Compound & Symmetry & System & experiment & Functional & Remark & Result \\
\hline
orthorhombic CoLiCl$_3$ & Cmc2$_1$ & FM spin arrangement & - & r2SCAN+rVV10 & - & computed band gap E$_g$ 1.56 eV \\
tetragonal Al$_2$PtTi & P4/mmm & - & - & PET-OMat-S (machine-learned potential) & - & elastic stiffness coefficient c$_{44}$ 95.72 GPa; ν$_H$ 0.324; polycrystalline longitudinal sound velocity 5.021 km s⁻¹; transverse wave speed c$_T$ in a polycrystalline solid 2.561 km s⁻¹; θ$_D$^el 342.6 K \\
orthorhombic SnPt$_3$Sb$_2$ & Cmcm & - & - & MACE-MPA-0 (machine-learned potential) & - & minimum optical phonon frequency ω$_{min}$ at the Γ point (imaginary modes negative) 49.07 cm⁻¹ \\
monoclinic InAlPSb & Pm & - & - & MS-B86bl & doubtful: it includes the strain energy of another functional's geometry & enthalpy of formation -0.23 eV/atom \\
orthorhombic YCa$_3$NP$_2$ & Immm & uniaxial strain ε = +1.5% along [001] & - & r²SCAN & - & electron effective mass m* 0.29 m0 \\
NiAs-type MgTe & P6$_3$/mmc & (0001) plane strained biaxially by +4.5%, remaining dimensions unchanged & - & LDA & - & electron effective mass m* 0.26 m0 \\
monoclinic C$_{12}$H$_{14}$N$_2$O$_2$S$_4$ & P2$_1$/c & - & - & SCAN & doubtful: it includes the strain energy of another functional's geometry & enthalpy of formation -0.21 eV/atom \\
orthorhombic NbHf$_3$ & Cmcm & - & - & r²SCAN & doubtful & density of states within about 0.2 eV of the Fermi energy 0.919 states/eV per atom \\
monoclinic C$_4$H$_9$NO$_4$S & Pc & - & - & LDA & - & computed min. direct gap 4.147 eV \\
cubic SiC$_2$N$_4$ & Pn$\bar{3}$m & (001) plane strained biaxially by +3%, remaining dimensions unchanged & - & mBJ & doubtful & harmonic average of the effective mass of holes over crystal directions 1.192 m0 \\
rhombohedral CuCN$_2$ & R$\bar{3}$m & uniaxial strain ε = -1.5% along [0001] & unstrained CuCN2 (Cmcm): volume = 10.86 Å³/atom (diffraction) & MACE-MPA-0 (machine-learned potential) & - & atomic volume 10.1 Å³/atom \\
tetragonal NiPd$_6$Fe & P4/mmm & - & - & GGA-PBEsol & - & density of states within about 0.2 eV of the Fermi energy 1.287 states/eV per atom; spin polarisation near the Fermi level -47.81 %; highest spin magnetic moment among all atomic sites 3.292 μ_B \\
V5MoRu4 & P4/mmm & - & - & GGA-PBEsol & - & elastic stiffness coefficient c$_{33}$ 414.7 GPa; elastic stiffness coefficient c$_{44}$ 104.8 GPa; ν$_H$ 0.327; polycrystalline longitudinal sound velocity 6.583 km s⁻¹; transverse wave speed c$_T$ in a polycrystalline solid 3.337 km s⁻¹; θ$_D$^el 470.2 K \\
rhombohedral TiZr$_2$S$_3$Se$_3$ & R3 & uniaxial strain ε = -1% along [11$\bar{2}$0] & - & HSE06+D3 & - & cell parameter a 6.292 Å; length of lattice vector c 18.35 Å; crystallographic density D$_x$ 4.489 g/cm³; nearest-neighbor distance averaged over all atoms 2.499 Å; shortest S–neighbor distance in the first coordination shell 2.440 Å; longest S–X distance (X = first-shell neighbor) 2.536 Å \\
hexagonal MoZr$_4$N$_3$ & P6$_3$/mmc & - & - & mBEEF & - & atomic volume 13.8 Å³/atom \\
monoclinic Li$_5$PO$_5$ & C2/m & - & - & MACE-MPA-0 (machine-learned potential) & - & atomic volume 8.5 Å³/atom \\